Crystal	Space group	System	measured	Method	Remark	Result
tetragonal Co2TeO6	P42/mnm, No. 136	element: Co	-	r2SCAN+U+V (U and V by linear response)	-	maximum local magnetic moment (r2SCAN+U+V) 0.00 Bohr magnetons
orthorhombic Zn2AgLiF6	Immm, No. 71	-	-	r2SCAN	-	ρ_calc 5.19 g cm⁻³; decomposition energy ΔEd (compound minus competing phases) 39 meV per atom; energy of cohesion 3.65 eV per atom
monoclinic RhAu2ZnO4	P2/m, No. 10	-	-	PBEsol, quasi-harmonic to first order	-	orientationally averaged linear TEC α at T = 300 K (GGA-PBEsol) 8.4 ppm/K; average linear thermal expansion coefficient from 300 to 1000 K calculated with PBEsol 9.9 ppm/K; thermodynamic Gruneisen parameter γth from PBEsol at T = 300 K 1.39; thermal pressure coefficient αK_T at 300 K (PBEsol) 3.76 MPa/K
tetragonal Ga2ZnGeAs4	I-4, No. 82	-	-	r2SCAN	-	atomic volume 22.6 Å³ per atom
monoclinic Co2Mg5O7	C2/m, No. 12	-	-	r2SCAN+U	-	ρ_calc 4.43 g cm⁻³; decomposition energy ΔEd (compound minus competing phases) 2 meV per atom
hexagonal Ni3Mn2La	P6/mmm, No. 191	-	-	r2SCAN	-	ρ_calc 7.44 g cm⁻³; decomposition energy ΔEd (compound minus competing phases) 44 meV per atom; energy of cohesion 4.30 eV per atom; density of states at the Fermi level 0.57 per eV per atom
rhombohedral LuGeCl7	R-3, No. 148	-	-	HSEsol	-	calculated smallest direct band-gap energy Eg,dir 6.04 eV; ρ_calc 2.66 g cm⁻³; decomposition energy ΔEd (compound minus competing phases) 1 meV per atom
tetragonal VLaNaO4	P4/nmm, No. 129	-	-	r2SCAN+U	-	calculated E_gap 1.29 eV
Ga2IrO6	P42/mnm	-	-	r2SCAN	-	calculated E_gap 0.00 eV
Li2Be3GeN4	R3m	-	-	r2SCAN	-	atomic volume 8.9 Å³ per atom
monoclinic MoFeLaO6	P21/m, No. 11	-	-	r2SCAN	-	atomic volume 13.0 Å³ per atom
trigonal Al3RhNi2	P-3m1, No. 164	-	-	r2SCAN	-	ρ_calc 6.76 g cm⁻³; decomposition energy ΔEd (compound minus competing phases) 44 meV per atom; energy of cohesion 5.05 eV per atom; density of states at the Fermi level 0.53 per eV per atom
tetragonal Pb2OF2	P42/nmc, No. 137	-	volume 19.02 Å³/atom (diffraction)	PBE	-	atomic volume 20.7 Å³ per atom
cubic Pb2Rb2O3	I213, No. 199	-	-	r2SCAN+rVV10	-	atomic volume 23.2 Å³ per atom
rhombohedral ReCu3La4O12	R3m, No. 160	-	-	r2SCAN	the magnetic order is undecided	magnetization M 0.10 μ_B/atom
monoclinic HfTl2F6	C2/c, No. 15	-	-	r2SCAN+rVV10	-	atomic volume 15.3 Å³ per atom